Computed values

| crystal | space group | case | experimental value | method | remark | result |
|---|---|---|---|---|---|---|
| CdCN2 | I-42d, tetragonal | - | CdCN2 (R-3m): volume 13.10 Å³/atom (diffraction) | PET-OMat-S (machine-learned potential) | - | volume per atom 17.5 Å3/atom |
| ordered Hf0.25Zr0.75C | Cm, monoclinic | with the lattice vectors of HfZr3B4 | - | r²SCAN | without LO-TO splitting | top zone-centre optical mode 545 cm⁻¹ |